Simulation summary

Formula & Symmetry & Case & Functional & Remark & Result & experiment \\
\hline
InSbTe3 & Cm & - & PBE+D3(BJ) & - & energy relative to the ordered P$\bar{1}$ structure 2.975 meV per atom & - \\
Ti$_{3}$HfSi$_{3}$Ge & Pm, #6 & under uniaxial strain of +1% in the [001] direction & PBE & - & distance from silicon to the furthest atom in its first coordination sphere 2.873 Å; average Poisson strain -0.281 % & - \\
Pb3SiS8 & R-3m & +1.6% biaxial strain in the (0001) plane & LDA & - & calculated E$_{gap}$ 0.00 eV & - \\
Mo$_{2}$SSe$_{2}$Te & Pm, #6 & - & HSE06@PBE & - & calculated E$_{gap}$ 1.09 eV & - \\
ZnHgSSe & Pmm2 & -1.5% biaxial strain in the (001) plane & HSE06 & - & calculated E$_{gap}$ 1.05 eV & - \\
PtVS$_{4}$ & P2/m, #10 & - & PBE+D3(BJ) & - & cell parameter a 5.119 Å; unit-cell parameter b 3.404 Å; unit-cell parameter c 5.977 Å; ρ 5.967 g/cc; mean nearest-neighbour (NN) spacing 2.372 Å; β (conventional cell) 90.09 degrees & - \\
AlGaSb$_{2}$ & P3m1, #156 & - & MS2 & - & formation energy per atom -0.18 eV/atom & - \\
InGa2Al3Sb6 & Cm & - & PBE0@PBE & - & calculated minimum direct band gap 1.869 eV & - \\
NbCoF$_{7}$ & P2$_{1}$/m, #11 & - & PBE+U & - & cell parameter a 5.332 Å; unit-cell parameter b 8.001 Å; unit-cell parameter c 6.846 Å; β (conventional cell) 112.8 degrees & - \\
4H-SiC & P63mc & +1.5% biaxial strain in the (0001) plane & PBEsol & - & lowest zone-centre optic mode frequency (negative when imaginary) 188.8 cm^-1; average high-frequency dielectric constant 7.279 & unstrained SiC (4-layer polytype, P63mc): electronic permittivity = 6.78 (along c, fit to measured refractive indices) \\
Sr3Mn4Al4 & I-43m & - & PBE & - & total magnetic moment per atom 0.93 μB per atom & - \\
gamma-TiCu & P4/nmm & +1% biaxial strain in the (100) plane & PBEsol & - & atomic volume 14.0 Å³ per atom & unstrained TiCu (P4/nmm): volume = 14.22 Å³/atom (diffraction) \\
RuCrCl$_{3}$Br$_{3}$ & R3, #146 & - & rev-vdW-DF2 & - & ρ 4.356 g/cc; mean nearest-neighbour (NN) spacing 2.405 Å; cell parameter a 6.140 Å; unit-cell parameter c 17.48 Å; average distance from the Ru site to its 6 nearest neighbors 2.435 Å & - \\
B2 RbCl & - & (110)-plane biaxial strain: +1%, cell clamped out of plane & PBE & - & elastic strain energy 0.765 meV per atom; direction-averaged in-plane stress σ$_{ip}$ (positive for tension) 0.370 GPa & - \\
PbBr$_{2}$ & P6$_{3}$mc, #186 & - & HSE06 & - & calculated minimum direct band gap 3.405 eV & PbBr2 (Pnma): band gap = 4.1 eV (8 K, two-photon excitation spectroscopy) \\
Ni3Ru & R-3m & - & PBEsol & - & total magnetic moment per atom 0.27 μB per atom & - \\
GeSi$_{4}$C$_{5}$ & R3m, #160 & - & PET-OMat-S (machine-learned potential) & - & atomic volume 10.8 Å³ per atom & - \\
Al$_{3}$VO$_{6}$ & R3, #146 & (0001)-plane biaxial strain: +2%, cell clamped out of plane & PBE & - & mean nearest-neighbour (NN) spacing 1.915 Å; minimum first-shell distance around O 1.885 Å; distance from oxygen to the furthest atom in its first coordination sphere 2.097 Å & - \\
beta-Si3N4 & P63/m & started as P63/m & PBE & - & atomic volume 10.6 Å³ per atom & volume = 10.39 Å³/atom (200 K, diffraction) \\
GaAl$_{2}$P$_{2}$As & Cm, #8 & - & PET-OMat-S (machine-learned potential) & - & B$_{0}$ 73 GPa & - \\
Ti$_{3}$HfSi$_{4}$ & Pmmm, #47 & - & WC & - & atomic volume 15.0 Å³ per atom & - \\
PbSi$_{4}$C$_{7}$ & P$\bar{6}$, #174 & P = 2 GPa & GW (G0W0 from PBE) & - & calculated minimum direct band gap 0.410 eV & - \\
Ca$_{2}$SSe & P$\bar{6}$m2, #187 & - & r2SCAN & without LO-TO splitting & ω$_{max}$(Γ) 230 cm^-1 & - \\
CoFeLa$_{2}$O$_{6}$ & P$\bar{1}$, #2 & under uniaxial strain of +1.5% in the [100] direction & PBEsol & - & total magnetic moment per atom 0.50 μB per atom & - \\